DFT results

Q: What does DFT (PBEsol) give for Ba3Sc2O6 (I4/mmm, #139) (on the lattice of Ba3In2O6)?
A: The calculated direct gap E_g,dir is 2.014 eV.

Task: estimate the PET-OMat-S (machine-learned potential) result for ordered Hf0.75Ti0.25N (Pm-3m, #221).
Answer: V/N 11 Å³ per atom

Task: estimate the DFT (PBE) result for CdCuO2 (P4/mmm, #123).
Answer: elastic stiffness c13 56.40 GPa, elastic stiffness c33 177.7 GPa, elastic stiffness c44 20.66 GPa and ν_H 0.344

Q: What does GW (G0W0@PBE) give for Ba2ZrTiO6 (Fm-3m, #225) (+3% uniaxial strain along [001])?
A: The calculated band-gap energy is 3.7 eV.
Experiment gives unstrained Ba2ZrTiO6 (alloy, Pm-3m) a band gap of 3.3 eV (diffuse reflectance).

Q: What does MEAM (force field) give for MnCoNi2 (C2/m, #12)?
A: The shear modulus (VRH average) is 74.50 GPa, the VRH Young's modulus is 197.3 GPa, the ν_H is 0.324, the polycrystalline longitudinal sound velocity is 5.794 km/s, the v_t (polycrystal) is 2.955 km/s and the Debye characteristic temperature from elastic data is 439.9 K.

Task: estimate the r²SCAN+D3(BJ) result for Se (P3121) (-1% uniaxial strain along [11-20]) (remark: doubtful: it relaxed to a cell whose proportions differ from the given one's by over 8%).
Answer: harmonic average of the effective mass of holes over crystal directions 0.367 m₀, strain energy 0.172 meV atom⁻¹ and σ_uniaxial (tensile > 0) -0.120 GPa
Experiment gives unstrained Se (trigonal, P3121) a hole mass of 1.4 m_e (density-of-states).

Q: What does DFT (PBEsol) give for Co3GeSnS2 (R-3m, #166) (-1.5% biaxial strain in the (0001) plane)?
A: The calculated band-gap energy is 0.0 eV.

Q: What does DFT-LDA give for Li3Hg2SbO6 (C2/m, #12)?
A: The ρ_calc is 7.844 g cm⁻³, the ⟨d_NN⟩ is 2.076 Å, the lattice parameter a is 5.599 Å, the b-axis lattice constant is 9.943 Å, the unit cell dimension c is 5.230 Å and the β (conventional cell) is 111.5 degrees.

Task: estimate the DFT-LDA result for C15 CaAl2 (Fd-3m) (+2% biaxial strain in the (001) plane).
Answer: V/N 21 Å³ per atom
In experiments on unstrained CaAl2 (Fd-3m), the volume is 21.49 Å³/atom (diffraction).

Task: estimate the SevenNet-l3i5 (machine-learned potential) result for CaBe2CS (P3m1, #156) (+1.2% biaxial strain in the (0001) plane).
Answer: lowest ω_opt(Γ) (< 0 if imaginary) 163.1 1/cm

Task: estimate the DFT (PBE) result for rhombohedral AgTaO3 (R3c, #161).
Answer: V/N 12 Å³ per atom
In experiments on it, the volume is 12.10 Å³/atom (diffraction).

Task: estimate the DFT (PBEsol) result for V2SnPbH2 (Pmm2, #25).
Answer: ρ_calc 9.185 g cm⁻³, ⟨d_NN⟩ 2.180 Å, lattice parameter a 3.245 Å, b-axis lattice constant 4.259 Å, unit cell dimension c 5.623 Å and average of the 12 shortest interatomic distances from the Pb site 2.844 Å

Q: What does DFT (PBE) give for ordered In0.5Al1.5O3 (Cm, #8)?
A: The shear modulus (VRH average) is 74.59 GPa, the VRH Young's modulus is 193.5 GPa, the ν_H is 0.297, the polycrystalline longitudinal sound velocity is 7.617 km/s and the v_t (polycrystal) is 4.094 km/s.

Q: What does SevenNet-l3i5 (machine-learned potential) give for IrNiGeSi (Pmn2_1, #31)?
A: The V/N is 14 Å³ per atom.

Q: What does GW (G0W0@PBE) give for ScTaN2F2 (P-4m2, #115)?
A: The calculated band-gap energy is 3.8 eV.

Task: estimate the MACE-MPA-0 (machine-learned potential) result for LaGd3O6 (Pm).
Answer: V/N 15 Å³ per atom

Task: estimate the r2SCAN meta-GGA result for GaAl2InO6 (R3, #146) (+0.75% shear strain between [1-100] and [0001]) (remark: doubtful: the differences between the cells may be largely numerical noise or rounding).
Answer: effective mass of electrons 0.32 m₀

Q: What does rVV10 give for Pb2OTe (P-4m2, #115) (remark: without LO-TO splitting)?
A: The highest Γ-point phonon frequency is 131 1/cm.

Task: estimate the rev-vdW-DF2 result for AlBN2 (P-6m2, #187).
Answer: V/N 11 Å³ per atom

Task: estimate the DFT (PBEsol) result for PbCdTe2 (P3m1, #156).
Answer: lowest ω_opt(Γ) (< 0 if imaginary) 10.59 1/cm

Task: estimate the DFT (PBE) result for rock-salt ZrC (Fm-3m, #225).
Answer: D(E) averaged from about 0.2 eV below to about 0.2 eV above E_F 0.153 states/eV per atom, average v_F 5.610 10⁵ m/s, shear modulus (VRH average) 166.1 GPa, VRH Young's modulus 399.7 GPa, elastic stiffness c11 470.3 GPa and elastic stiffness c12 102.1 GPa
When ZrC (Fm-3m) is measured, the shear modulus is 168 GPa (average shear modulus), the Young's modulus is 400 GPa (298 K), the C11 is 472 GPa (rock salt, single crystal) and the C12 is 100 GPa (rock salt (B1)).

Task: estimate the optB88-vdW result for InAl3N3As (P3m1).
Answer: calculated band-gap energy 0.0 eV

Q: What does DFT (PBEsol) give for GeSi2N4 (Pm, #6) (-1.6% uniaxial strain along [001])?
A: The lattice parameter a is 7.772 Å, the b-axis lattice constant is 2.973 Å, the unit cell dimension c is 7.642 Å, the ρ_calc is 3.983 g cm⁻³, the ⟨d_NN⟩ is 1.751 Å and the minimum distance from Ge to its nearest neighbors is 1.796 Å.

Q: What does DFT (PBE) give for beta-Sn3N4 (+2% uniaxial strain along [0001], other dimensions held) (remark: doubtful: so small a gap may close between the k-points)?
A: The calculated band-gap energy is 0.1 eV.
In the lab, unstrained Sn3N4 (γ, spinel, Fd-3m) shows a band gap of 1.55 eV.